formula	symmetry	system	theory	remark	result	expt.
ordered Sn$_{0.5}$Si$_{0.125}$Ge$_{0.375}$	Cm, #8	+1% uniaxial deformation along [001]	DFT-r2SCAN	-	strain energy E$_{s}$ 0.880 meV per atom; uniaxial stress (tension positive) 0.981 GPa	-
NaCl-type tin(II) selenide	-	-	vdW-DF	-	V/N 30.6 Å³ per atom	volume 27.27 Å³/atom (diffraction)
TeSeO$_{6}$	Pnn2, #34	-	DFT-r2SCAN	-	average ε$_{∞}$ 4.195; n$_{∞}$ (orientational average) 2.048	-
Pb3SnSe4	R-3m	-	HISS	-	V/N 28.6 Å³ per atom	-
YTi$_{2}$N$_{3}$	P$\bar{3}$m1, #164	-	r2SCAN+D3(BJ)-ATM	-	formation energy from the elements -1.91 eV per atom	-
Na2KPO4	I-42m	-	AM05	doubtful	hole eff. mass (directional harmonic avg.) 4.303 m0	-
MgZnPb$_{2}$Br$_{8}$	C2/m, #12	-4.5% uniaxial deformation along [010]	PET-MAD-S 1.6+D3(BJ) (machine-learned potential)	without LO-TO splitting	top zone-centre optical mode 250 cm-1	-
KRbAuBr$_{3}$Cl	Pm, #6	-	DFT-r2SCAN	-	formation energy from the elements -1.37 eV per atom	-